With PBEsol, we obtain for InAl$_4$P$_4$As (space group R3m, rhombohedral) (under uniaxial strain of +2% in the [1$\bar{1}$00] direction) a calculated direct gap E$_g$,dir of 1.773 eV.
With HSE06, we obtain for CsAlSeS (space group Ama2, orthorhombic) a calculated direct gap E$_g$,dir of 3.976 eV.
Calculations on Ga2S3 (space group Imm2) with HSE06 yield a calculated direct gap E$_g$,dir of 2.768 eV. Experimentally, Ga2S3 (Cc) has a band gap of 2.8 eV.
Calculations on ordered Si$_{0.25}$Ge$_{0.75}$O$_2$ (space group P$\bar{4}$, tetragonal) (biaxially strained by +2.4% in the (001) plane) with HSE06 yield a calculated direct gap E$_g$,dir of 6.167 eV, a strain energy per atom of 2.434 meV atom⁻¹ and an average in-plane stress (tensile positive) of 1.013 GPa.
With LDA, we obtain for CdZnSSe (space group P6$_3$mc, hexagonal) a calculated direct gap E$_g$,dir of 1.081 eV. Experiment gives Cd0.5Zn0.5S0.5Se0.5 (wurtzite, P63mc) a band gap of 2.43 eV (film, 300 K, optical transmission).
Calculations on Ga$_4$BAs$_5$ (space group I$\bar{4}$m2, tetragonal) with HSE06 yield a calculated direct gap E$_g$,dir of 1.272 eV.
With r²SCAN, we obtain for Ca$_4$Au$_2$SbP (space group P2/m, monoclinic) (remark: doubtful: the gap is so narrow that the bands may be crossed or inverted) a calculated direct gap E$_g$,dir of 0.028 eV.
With vdW-DF-cx, we obtain for TiRuAl$_2$ (space group F$\bar{4}$3m, cubic) a calculated direct gap E$_g$,dir of 0.494 eV.